Computed values

formula  symmetry  functional  result  measured
CaSbF₅  Cc, no. 9  r2SCAN shifted to the HSE06 gap  long-wavelength refractive index 1.56; high-frequency dielectric constant ε_∞ 2.42; RI at 589 nm 1.57; double refraction at long wavelengths 0.058; 589 nm birefringence 0.064; V-number 43  -
C₄H₉NO₃  P2₁2₁2₁, no. 19  r2SCAN+rVV10 shifted to the HSE06 gap  long-wavelength refractive index 1.59; high-frequency dielectric constant ε_∞ 2.54; RI at 589 nm 1.61; double refraction at long wavelengths 0.094; 589 nm birefringence 0.100; V-number 68  -
NaCuZrSe₃  Pnma, no. 62  r2SCAN shifted to the HSE06 gap  long-wavelength refractive index 2.83; high-frequency dielectric constant ε_∞ 8.02; RI at 589 nm 3.32; double refraction at long wavelengths 0.368; 589 nm birefringence 0.650; absorption threshold for vertical transitions at α = 1 μm⁻¹ 1.19 eV  -
CaSiO3  P21/m  r2SCAN shifted to the HSE06 gap  long-wavelength refractive index 1.63; high-frequency dielectric constant ε_∞ 2.67; RI at 589 nm 1.65; double refraction at long wavelengths 0.018; 589 nm birefringence 0.019; V-number 66  CaSiO3 (phase not stated): refractive index = 1.62; CaSiO3 (wollastonite, triclinic, P-1): size of the birefringence = 0.014 (at 589 nm, natural mineral)
ZnSb₂O(PO₄)₂  P2₁2₁2₁, no. 19  r2SCAN shifted to the HSE06 gap  long-wavelength refractive index 1.78; high-frequency dielectric constant ε_∞ 3.16; RI at 589 nm 1.81; double refraction at long wavelengths 0.044; 589 nm birefringence 0.048; V-number 37  -
Li₂SrCaSb₂  P3̄m1, no. 164  r2SCAN+rVV10 shifted to the HSE06 gap  long-wavelength refractive index 2.95; high-frequency dielectric constant ε_∞ 8.70; RI at 589 nm 3.57; double refraction at long wavelengths 0.150; 589 nm birefringence 0.066; absorption threshold for vertical transitions at α = 1 μm⁻¹ 1.68 eV  -
FePaV₂O₆  P1, no. 1  r2SCAN+U shifted to the HSE06 gap  long-wavelength refractive index 2.42; high-frequency dielectric constant ε_∞ 5.88; RI at 589 nm 2.38; double refraction at long wavelengths 0.221; 589 nm birefringence 0.447; absorption threshold for vertical transitions at α = 1 μm⁻¹ 1.85 eV  -
RbLiPuCl₆  P3̄1c, no. 163  r2SCAN+rVV10 shifted to the HSE06 gap  long-wavelength refractive index 1.69; high-frequency dielectric constant ε_∞ 2.85; RI at 589 nm 1.73; double refraction at long wavelengths 0.044; 589 nm birefringence 0.056; V-number 22  -
CoPa₂S₆  P2₁/c, no. 14  r2SCAN shifted to the HSE06 gap  long-wavelength refractive index 3.74; high-frequency dielectric constant ε_∞ 14.0; RI at 589 nm 3.97; double refraction at long wavelengths 0.220; 589 nm birefringence 0.178; absorption threshold for vertical transitions at α = 1 μm⁻¹ 1.23 eV  -
γ-CuI  -  r2SCAN+rVV10 shifted to the HSE06 gap  long-wavelength refractive index 2.31; high-frequency dielectric constant ε_∞ 5.32; RI at 589 nm 2.42; absorption threshold for vertical transitions at α = 1 μm⁻¹ 2.74 eV; computed offset of the absorption onset above the band gap 0.03 eV; absorption threshold for vertical transitions at α = 10 μm⁻¹ 4.04 eV  refractive index = 2.346 (at 589.3 nm), electronic permittivity = 5.5 (zincblende)
FeIn₂SbO₇  Imma, no. 74  r2SCAN+U shifted to the HSE06 gap  long-wavelength refractive index 2.10; high-frequency dielectric constant ε_∞ 4.42; RI at 589 nm 2.18; double refraction at long wavelengths 0.009; 589 nm birefringence 0.021; absorption threshold for vertical transitions at α = 1 μm⁻¹ 3.05 eV  -
CsBeVTe₃  P2₁/m, no. 11  r2SCAN+rVV10 shifted to the HSE06 gap  long-wavelength refractive index 3.11; high-frequency dielectric constant ε_∞ 9.70; RI at 589 nm 2.98; double refraction at long wavelengths 0.703; 589 nm birefringence 0.130; absorption threshold for vertical transitions at α = 1 μm⁻¹ 0.68 eV  -
AlSnF₅  Immm, no. 71  r2SCAN shifted to the HSE06 gap  long-wavelength refractive index 1.60; high-frequency dielectric constant ε_∞ 2.55; RI at 589 nm 1.63; double refraction at long wavelengths 0.050; 589 nm birefringence 0.063; V-number 29  -
NaLi₂Ba₃H₉  P3̄m1, no. 164  r2SCAN shifted to the HSE06 gap  long-wavelength refractive index 2.02; high-frequency dielectric constant ε_∞ 4.10; RI at 589 nm 2.11; double refraction at long wavelengths 0.002; 589 nm birefringence 0.002; V-number 16  -
Na2Sr3Cl8  C2/m  r2SCAN+rVV10 shifted to the HSE06 gap  long-wavelength refractive index 1.59; high-frequency dielectric constant ε_∞ 2.53; RI at 589 nm 1.61; double refraction at long wavelengths 0.019; 589 nm birefringence 0.020; V-number 47  -
RbHg2F5  Cmcm  r2SCAN shifted to the HSE06 gap  long-wavelength refractive index 1.60; high-frequency dielectric constant ε_∞ 2.56; RI at 589 nm 1.63; double refraction at long wavelengths 0.047; 589 nm birefringence 0.056; V-number 28  -
HfTiS6  Pm  r2SCAN+rVV10 shifted to the HSE06 gap  long-wavelength refractive index 2.88; high-frequency dielectric constant ε_∞ 8.31; RI at 589 nm 3.24; double refraction at long wavelengths 0.308; 589 nm birefringence 0.417; absorption threshold for vertical transitions at α = 1 μm⁻¹ 1.64 eV  -
Na₂Ni₃(PO₄)₂(OH)₂  C2/m, no. 12  r2SCAN+U shifted to the HSE06 gap  long-wavelength refractive index 1.68; high-frequency dielectric constant ε_∞ 2.83; RI at 589 nm 1.70; double refraction at long wavelengths 0.006; 589 nm birefringence 0.007; V-number 57  -
Ag₃SiF₇  Cm, no. 8  r2SCAN shifted to the HSE06 gap  long-wavelength refractive index 1.65; high-frequency dielectric constant ε_∞ 2.72; RI at 589 nm 1.68; double refraction at long wavelengths 0.072; 589 nm birefringence 0.086; V-number 31  -
CsBiMnSe3  Cmcm  r2SCAN+rVV10 shifted to the HSE06 gap  long-wavelength refractive index 2.82; high-frequency dielectric constant ε_∞ 7.95; RI at 589 nm 3.02; double refraction at long wavelengths 0.490; 589 nm birefringence 0.403; absorption threshold for vertical transitions at α = 1 μm⁻¹ 1.58 eV  -
KCe₂Br₇  Cmmm, no. 65  r2SCAN+U shifted to the HSE06 gap  long-wavelength refractive index 1.70; high-frequency dielectric constant ε_∞ 2.88; RI at 589 nm 1.72; double refraction at long wavelengths 0.039; 589 nm birefringence 0.043; V-number 38  -
Rb3GdBr6  C2  r2SCAN+rVV10 shifted to the HSE06 gap  long-wavelength refractive index 1.58; high-frequency dielectric constant ε_∞ 2.49; RI at 589 nm 1.60; double refraction at long wavelengths 0.010; 589 nm birefringence 0.011; V-number 44  -
LiTlNpF₆  P3̄1c, no. 163  r2SCAN shifted to the HSE06 gap  long-wavelength refractive index 1.54; high-frequency dielectric constant ε_∞ 2.36; RI at 589 nm 1.55; double refraction at long wavelengths 0.015; 589 nm birefringence 0.015; V-number 58  -
Rb4VF6  R-3c  r2SCAN+U shifted to the HSE06 gap  long-wavelength refractive index 1.47; high-frequency dielectric constant ε_∞ 2.17; RI at 589 nm 1.48; double refraction at long wavelengths 0.007; 589 nm birefringence 0.009; V-number 70  -